Simulation summary

PET-OMat-S (machine-learned potential) run on rutile SnO₂, pressurized to 15 GPa finished: volume per atom = 11.7 Å³/atom; vs experiment: SnO2 (P42/mnm) at ambient pressure: volume 11.92 Å³/atom (diffraction)